Computed values

DFT (PBEsol) run on BiNbO4 (Cmmm) finished: average volume per atom = 14.0 Å³ per atom; vs measured: BiNbO4 (P-1): volume 13.55 Å³/atom (diffraction)